Relaxed structures from a DFT study of Ag on Cd's site in CdTe (F-43m)

They can include metastable forms and reference structures, such as a clean host or a free molecule. Learned potentials proposed many of the starting structures, and made any amorphous part.

A periodic cell (AgCd26Te27, charge +1), relaxed in DD-RSH-CAM:
54
Lattice="9.7754 0 -9.7754 0 9.7754 -9.7754 9.7754 9.7754 0" pbc="T T T"
Te 11.367 11.36 -17.955
Te 14.665 14.661 -17.918
Te 17.949 17.904 -17.944
Cd 9.773 6.536 -16.292
Cd 13.012 9.829 -16.308
Cd 16.289 13.039 -16.288
Te 11.415 8.139 -14.666
Te 8.156 11.398 -14.671
Te 14.665 11.392 -14.662
Te 11.409 14.654 -14.669
Te 17.915 14.661 -14.664
Te 14.661 17.932 -14.664
Cd 6.517 6.534 -13.032
Cd 13.039 6.529 -13.034
Cd 9.784 9.781 -13.036
Cd 16.314 9.817 -13.015
Cd 13.038 13.037 -13.038
Cd 19.517 13.039 -13.011
Cd 9.793 16.302 -13.026
Te 11.405 4.875 -11.409
Te 8.146 8.145 -11.403
Te 14.67 8.136 -11.411
Te 4.88 11.402 -11.39
Te 11.404 11.399 -11.403
Te 17.951 11.361 -11.375
Te 8.144 14.648 -11.409
Te 14.656 14.664 -11.41
Te 11.382 17.906 -11.379
Cd 3.253 6.539 -9.769
Cd 9.774 6.521 -9.775
Cd 16.304 6.534 -9.771
Cd 6.513 9.782 -9.765
Cd 13.038 9.778 -9.783
Cd 9.777 13.048 -9.771
Cd 16.311 13.041 -9.813
Ag 9.774 19.536 -9.777
Cd 13.006 3.268 -9.739
Te 14.671 11.397 -8.159
Te 8.136 4.876 -8.147
Te 4.883 8.141 -8.132
Te 11.4 8.142 -8.149
Te 8.148 11.398 -8.144
Te 11.411 14.648 -8.137
Cd 6.544 0.018 -6.543
Cd 3.265 3.262 -6.512
Cd 9.802 3.265 -6.546
Cd 6.518 6.534 -6.509
Cd 13.034 6.533 -6.518
Cd 9.768 9.778 -6.509
Te 4.89 4.87 -4.887
Te 8.144 8.133 -4.876
Te 11.395 11.398 -4.879
Cd 6.517 3.263 -3.258
Cd 3.237 0.021 -3.229

A periodic cell (AgCd26Te27, net moment 1 μB), relaxed in DD-RSH-CAM:
54
Lattice="9.7754 0 -9.7754 0 9.7754 -9.7754 9.7754 9.7754 0" pbc="T T T"
Ag 9.783 9.779 -19.543
Cd 13.009 13.042 -19.512
Cd 16.311 16.313 -19.535
Te 11.381 11.377 -17.942
Te 14.671 14.665 -17.916
Te 17.953 17.914 -17.933
Cd 9.775 6.538 -16.283
Cd 13.018 9.831 -16.301
Cd 16.291 13.039 -16.283
Te 11.418 8.149 -14.659
Te 8.152 11.408 -14.665
Te 14.673 11.397 -14.653
Te 11.409 14.656 -14.666
Te 17.922 14.663 -14.66
Te 14.662 17.927 -14.662
Cd 9.749 3.26 -13.005
Cd 6.52 6.526 -13.028
Cd 13.042 6.533 -13.027
Cd 9.782 9.785 -13.036
Cd 16.323 9.819 -13.004
Cd 13.04 13.037 -13.036
Cd 9.806 16.305 -13.021
Te 11.41 4.885 -11.407
Te 14.674 8.144 -11.404
Te 8.146 8.15 -11.402
Te 4.887 11.413 -11.391
Te 11.404 11.405 -11.4
Te 17.954 11.378 -11.371
Te 8.151 14.66 -11.404
Te 14.657 14.667 -11.405
Te 11.392 17.915 -11.374
Cd 3.261 6.542 -9.766
Cd 9.774 6.519 -9.775
Cd 6.515 9.786 -9.764
Cd 13.038 9.779 -9.777
Cd 16.313 13.038 -9.807
Cd 9.782 13.053 -9.765
Te 14.668 11.404 -8.152
Te 8.137 4.886 -8.144
Te 11.4 8.145 -8.146
Te 4.89 8.152 -8.126
Te 8.152 11.403 -8.14
Te 11.415 14.66 -8.132
Cd 6.542 0.015 -6.536
Cd 3.268 3.266 -6.508
Cd 9.801 3.261 -6.545
Cd 6.526 6.537 -6.505
Cd 13.034 6.525 -6.518
Cd 9.774 9.78 -6.501
Te 4.893 4.885 -4.883
Te 8.15 8.141 -4.87
Te 11.404 11.405 -4.878
Cd 6.522 3.272 -3.253
Cd 3.245 0.018 -3.227

A periodic cell (AgCd26Te27, charge -1), relaxed in DD-RSH-CAM:
54
Lattice="9.7754 0 -9.7754 0 9.7754 -9.7754 9.7754 9.7754 0" pbc="T T T"
Cd 13.003 13.018 -19.512
Cd 16.314 16.321 -19.513
Te 11.377 11.38 -17.946
Te 14.663 14.654 -17.929
Te 17.934 17.932 -17.932
Cd 13.007 9.824 -16.315
Cd 9.8 13.014 -16.323
Cd 16.287 13.042 -16.284
Cd 13.039 16.288 -16.29
Cd 19.514 16.323 -16.305
Cd 16.312 19.521 -16.312
Te 11.407 8.141 -14.668
Te 8.136 11.405 -14.67
Te 14.665 11.388 -14.662
Te 11.399 14.647 -14.673
Te 17.927 14.654 -14.66
Te 14.662 17.916 -14.664
Cd 13.033 6.528 -13.03
Cd 9.776 9.786 -13.047
Cd 16.319 9.813 -13.007
Cd 6.523 13.042 -13.026
Cd 13.042 13.04 -13.041
Cd 19.518 13.012 -13.006
Cd 9.828 16.314 -13.013
Cd 16.29 16.288 -13.037
Cd 13.02 19.524 -13.01
Te 11.407 4.879 -11.411
Te 8.144 8.145 -11.405
Te 14.668 8.138 -11.406
Te 4.881 11.41 -11.408
Te 11.401 11.402 -11.402
Te 17.943 11.379 -11.382
Te 8.146 14.671 -11.408
Te 14.659 14.658 -11.4
Te 11.396 17.934 -11.392
Cd 9.775 6.511 -9.776
Cd 6.503 9.785 -9.773
Cd 13.048 9.784 -9.772
Cd 16.315 13.015 -9.816
Cd 9.777 13.062 -9.771
Cd 13.017 16.326 -9.804
Te 8.135 4.879 -8.147
Te 4.882 8.143 -8.138
Te 11.402 8.143 -8.146
Te 8.15 11.4 -8.146
Te 14.669 11.407 -8.14
Te 11.409 14.672 -8.139
Cd 3.257 3.266 -6.519
Cd 6.524 6.531 -6.516
Cd 9.776 9.781 -6.496
Te 4.889 4.886 -4.887
Te 8.149 8.134 -4.875
Te 11.413 11.405 -4.881
Ag 0.001 0.001 0.001

A periodic cell (AgCd26Te27, charge +1, net moment 2 μB), relaxed in DD-RSH-CAM:
54
Lattice="9.7754 0 -9.7754 0 9.7754 -9.7754 9.7754 9.7754 0" pbc="T T T"
Cd 13.022 13.026 -19.536
Te 11.386 11.347 -17.94
Te 14.665 14.659 -17.918
Te 17.92 17.939 -17.929
Cd 9.786 6.546 -16.287
Cd 13.033 9.806 -16.29
Cd 9.787 13.023 -16.308
Te 11.414 8.145 -14.654
Te 8.149 11.402 -14.658
Te 14.666 11.41 -14.659
Te 11.406 14.655 -14.665
Te 17.918 14.657 -14.663
Te 14.661 17.911 -14.664
Cd 9.778 3.25 -13.021
Cd 6.523 6.531 -13.026
Cd 9.777 9.781 -13.03
Cd 16.288 9.786 -13.039
Cd 13.024 13.034 -13.029
Te 11.402 4.874 -11.4
Te 8.147 8.143 -11.403
Te 14.654 8.139 -11.41
Te 17.93 11.345 -11.395
Te 4.895 11.405 -11.398
Te 11.4 11.398 -11.4
Te 8.149 14.662 -11.403
Te 14.658 14.659 -11.408
Te 11.398 17.941 -11.405
Cd 6.525 3.252 -9.772
Cd 3.259 6.548 -9.754
Cd 9.775 6.525 -9.775
Cd 16.294 6.538 -9.783
Cd 6.523 9.782 -9.771
Cd 13.028 9.776 -9.778
Cd 9.776 13.043 -9.774
Ag 9.776 19.541 -9.774
Te 14.652 11.398 -8.151
Te 8.148 4.876 -8.15
Te 4.898 8.147 -8.134
Te 11.4 8.14 -8.148
Te 8.152 11.398 -8.147
Te 11.402 14.664 -8.146
Cd 6.515 0.027 -6.511
Cd 3.262 3.274 -6.513
Cd 6.519 6.519 -6.51
Cd 13.028 6.526 -6.523
Cd 9.774 9.777 -6.519
Cd 6.523 13.035 -6.524
Te 4.889 4.878 -4.887
Te 8.144 8.138 -4.891
Te 11.402 11.4 -4.895
Cd 3.267 0.03 -3.257
Cd 6.521 3.273 -3.256
Cd 3.262 6.515 -3.259
Cd 9.777 6.533 -3.259
